1. Co21Ga2B6 (space group Fm-3m): r2SCAN bulk elastic modulus 239 GPa
2. barium bromide iodide (space group Pnma): HSE06 calculated direct gap Eg^dir 4.44 eV [experiment: band gap = 5.58 eV (measured exciton peak)]
3. Tl2SnAs2Se6 (space group P-3): r²SCAN+rVV10 ΔHf -0.34 eV per atom
4. Hg3BeS4 (space group I-42m): HSE06 calculated VBM–CBM gap 1.38 eV
5. AgIn3As2Te2 (space group P-4m2): r²SCAN+rVV10 magnetic moment per atom 0.00 μB/atom
6. Ti2ZnN (space group Cmcm): r2SCAN r2SCAN logarithmically averaged phonon energy ħω_log 24.1 meV, intrinsic London penetration depth calculated with r²SCAN 77 nm, intrinsic coherence length ξ0 from r²SCAN 336 nm, λep⟨(ħω)²⟩ with the r²SCAN functional 540 meV²
7. ordered Sc0.25Al0.75N (space group Amm2): r2SCAN bulk elastic modulus 188 GPa
8. Mn2Fe7 (21-33) (space group P-3m1): r2SCAN specific surface energy 2.25 J m-2
9. hexagonal cadmium(II) telluride: HSE06, with r²SCAN's spin-orbit correction calculated bandgap of the PV cell absorber 1.29 eV [experiment: CdTe (wurtzite, P63mc): band gap = 1.53 eV (nanostructure, micro-photoluminescence)]
10. AgIn3As2Se2 (space group P-4m2): r²SCAN+rVV10 V/N 27.9 Å3/atom
11. half-Heusler TiPtGe (space group F-43m): r²SCAN+rVV10 bulk elastic modulus 172 GPa
12. Co5Sn7 (space group I4mm): r2SCAN crystallographic density Dx 8.80 g cm⁻³, formation energy with respect to competing phases 80 meV atom⁻¹, cohesive energy per atom 3.79 eV per atom, DOS at the Fermi level 0.41 per eV per atom